First-principles data

Q: What does rigid-ion Morse (force field) give for Al3 O6 Sc1 (space group R3, no. 146) (under uniaxial strain of +2.4% in the [0001] direction) (remark: without LO-TO splitting)?
A: The highest zone-center phonon frequency is 858 cm⁻¹.

Q: What does MACE-MPA-0 (machine-learned potential) give for Cu4 Ni1 Pd1 Sn2 (space group Pmm2, no. 25) (remark: without LO-TO splitting)?
A: The highest zone-center phonon frequency is 199 cm⁻¹.

Task: estimate the PBE+D3(BJ) result for ordered In₀.₅Ga₀.₅Te (space group R3m, no. 160) (remark: without LO-TO splitting).
Answer: highest zone-center phonon frequency 241 cm⁻¹

Q: What does DFT-PBE give for C11b NbSi2 (space group I4/mmm) (remark: without LO-TO splitting)?
A: The highest zone-center phonon frequency is 326 cm⁻¹.

Task: estimate the DFT-r2SCAN result for B32 LiZn (remark: without LO-TO splitting).
Answer: highest zone-center phonon frequency 406 cm⁻¹

Q: What does PET-OMat-S (machine-learned potential) give for a 2D slab of Sb₂Te₃ (antimony tritelluride) (remark: without LO-TO splitting)?
A: The highest zone-center phonon frequency is 169 cm⁻¹.

Task: estimate the DFT-PBEsol result for PdTe₂ (palladium ditelluride) (space group Pa-3, no. 205) (at a pressure of 1 GPa) (remark: without LO-TO splitting).
Answer: highest zone-center phonon frequency 175 cm⁻¹

Task: estimate the DFT-PBEsol result for BaZnF₄ (barium zinc fluoride) (space group Cmc2₁, no. 36) (under uniaxial strain of +1% in the [100] direction) (remark: without LO-TO splitting).
Answer: highest zone-center phonon frequency 471 cm⁻¹

Q: What does DFT-r2SCAN give for TiAl (titanium monoaluminide) (space group P4/nmm, no. 129) (under uniaxial strain of -1.5% in the [100] direction) (remark: without LO-TO splitting)?
A: The highest zone-center phonon frequency is 292 cm⁻¹.

Q: What does SevenNet-l3i5 (machine-learned potential) give for ordered Ge₀.₇₅Sn₀.₂₅ (space group P-3m1, no. 164) (under biaxial strain of +1.6% in the (0001) plane, other dimensions fixed) (remark: without LO-TO splitting)?
A: The highest zone-center phonon frequency is 218 cm⁻¹.

Q: What does SCAN give for zinc-blende boron monophosphide (space group F-43m, no. 216) (remark: without LO-TO splitting)?
A: The highest zone-center phonon frequency is 835 cm⁻¹.
In the lab, BP (F-43m) shows a highest zone-centre phonon of 794 cm⁻¹ (zinc blende, 300 K, Raman scattering).

Task: estimate the EAM (force field) result for TaW5 (space group Cmmm) (remark: without LO-TO splitting).
Answer: highest zone-center phonon frequency 226 cm⁻¹

Q: What does DFT-PBEsol give for wurtzite GaN (space group P63mc) (remark: without LO-TO splitting)?
A: The highest zone-center phonon frequency is 677 cm⁻¹.
As measured, it has a highest zone-centre phonon of 692 cm⁻¹ (300 K, inelastic x-ray scattering).

Task: estimate the DFT-PBE result for SrAuAs (space group P63/mmc) (-3% biaxial strain in the (10-10) plane) (remark: doubtful: the k-mesh, or the interpolation on it, may be too coarse; without LO-TO splitting).
Answer: highest zone-center phonon frequency 167 cm⁻¹

Task: estimate the PBE+D3(BJ) result for Ag1 La1 O2 (space group R-3m, no. 166) (remark: without LO-TO splitting).
Answer: highest zone-center phonon frequency 567 cm⁻¹

Task: estimate the DFT-PBEsol result for Al2 La1 O6 Y1 (space group P4/mmm, no. 123) (remark: without LO-TO splitting).
Answer: highest zone-center phonon frequency 795 cm⁻¹